[r²SCAN] Li3NiNCl [P-6m2, No. 187]: calculated band gap = 0.00 eV
[HSE06] NaInBr3 [R-3, No. 148]: calculated least direct gap = 2.86 eV
[HSE06] NaMoO3F [Pnma, No. 62]: volume = 13.9 Å³/atom
[r2SCAN+rVV10] BaBiO2I [Cmcm, No. 63]: change of the mean refractive index with pressure = 24.54 10⁻³ per GPa, largest stress-optic coefficient = 20.87 per TPa, largest acousto-optic figure of merit for longitudinal sound = 46.3 10⁻¹⁵ s³/kg, largest Brillouin figure n⁷p²/ρv = 555.3 10⁻⁹ m² s/kg
[r²SCAN] La2Ga3Ge4 [Cmce, No. 64]: formation energy = -0.49 eV/atom
[r²SCAN] HgGa2Se4 [I-42m, No. 121]: electronic permittivity by r2SCAN = 7.82
[r²SCAN] LaPtAuCd2 [I4mm]: calculated band gap = 0.00 eV
[r2SCAN+rVV10] rocksalt YbSe [Fm-3m, No. 225]: volume = 24.2 Å³/atom [observed: volume = 22.67 Å³/atom (diffraction)]
[a learned potential, on a structure that the potential relaxed and DFT didn't] CaAlAs [Cmcm, No. 63]: volume by a learned potential, on a structure that it relaxed and DFT didn't = 21.19 Å³ per atom, formation energy by a learned potential, on a structure that it relaxed and DFT didn't = -0.723 eV per atom, energy above rivals by a learned potential, on a structure that it relaxed and DFT didn't = 223 meV per atom
[r2SCAN+rVV10] BaMg2Si2 [I4/mmm, No. 139]: calculated band gap = 0.00 eV
[PBEsol with the coupling to phonons] BaAg2Zn [R-3m, No. 166]: Sommerfeld coefficient γ = 6.89 mJ/(mol K²)
[r2SCAN+rVV10] NaI [F-43m, No. 216]: largest coupling of a longitudinal thickness vibration = 8.6 %, largest longitudinal piezoelectric stress coefficient = 0.23 C/m²
[r²SCAN] Sr4O3(O2) [R-3m, No. 166]: density = 4.13 g/cm³, energy above competing phases = 1547 meV/atom, cohesive energy = 3.51 eV/atom
[r²SCAN] Na3TaO4 [P2/c, No. 13], temperature: 300: lattice thermal conductivity in its best direction at 300 K by the Boltzmann equation in r2SCAN = 4.02 W/(m K), lattice thermal conductivity in its worst direction at 300 K by the Boltzmann equation in r2SCAN = 2.37 W/(m K), ratio of the best direction's lattice thermal conductivity to the worst's at 300 K by the Boltzmann equation in r2SCAN = 1.69, mean lattice thermal conductivity with one isotope of each element at 300 K by the Boltzmann equation in r2SCAN = 3.19 W/(m K), mean width of the phonons, as a share of their frequency, in r2SCAN at 300 K = 2.9 %, share of the lattice thermal conductivity that is tunnelling between modes at 300 K by the Boltzmann equation in r2SCAN = 12 %
[r2SCAN+rVV10] ThMg2C2 [P-3m1]: calculated band gap = 1.20 eV
[r²SCAN] Ta6PtSn [Pm-3, No. 200] (remark: the magnetic order is undecided): magnetic moment = 0.09 μB/atom
[r²SCAN] SrSeO3 [P21/m, No. 11]: electronic permittivity = 3.29
[r²SCAN] MgPtAl2 [Cmcm, No. 63]: density = 6.61 g/cm³, energy above competing phases = -8 meV/atom, cohesive energy = 4.41 eV/atom, states at Fermi level = 0.32 per eV per atom
[r²SCAN] cubic BaOsO3: volume = 13.1 Å³/atom
[r2SCAN, for the best-conducting or the mean polarisation] CaPd5 [P6/mmm]: energy of the lowest plasmon for the best-conducting or the mean polarisation = 7.70 eV
[r2SCAN+rVV10] Li2HgSCl2 [Cmc21, No. 36]: lowest optical vibration at Γ = 33 cm⁻¹, highest vibration at Γ, with the longitudinal shift = 428 cm⁻¹, mean frequency of the polar vibrations = 59 cm⁻¹
[r²SCAN] MgTi4C2S [P-6m2, No. 187]: magnetic moment = 0.00 μB/atom
[r²SCAN] Co2B [I4/mcm, No. 140]: largest atomic moment = 1.43 μB, size of the spin polarisation at Fermi level = 47 % [observed: ordered moment = 0.8 μB (tetragonal CuAl2-type, for Co)]
[r²SCAN] Zr2In2Pb5C [P-3m1, No. 164]: density = 9.55 g/cm³, energy above competing phases = 90 meV/atom, cohesive energy = 4.04 eV/atom, states at Fermi level = 0.52 per eV per atom